Calculated properties

* orthorhombic zinc germanium dinitride, substitutional tungsten on the zinc site, substitution level 1/8: WC (remark: doubtful: the moment doesn't fit the electron count, so bands are partly filled on this k-mesh) computed maximum gap around the Fermi energy 1.783 eV, computed energy of the lowest unoccupied state relative to the highest occupied state 0.000 eV [expt.: undoped ZnGeN2 (beta-NaFeO2-type orthorhombic, Pna21): band gap = 3.4 eV (powder, UV-vis diffuse reflectance)]
* Hf3ZrS5Te3 [Pm], neutral S vacancy (site 3 of 5), 24-atom cell: HISS computed energy of the lowest unoccupied state relative to the highest occupied state 0.000 eV, net μ_spin per cell 2 μ_B, largest on-site spin moment 0.269 μ_B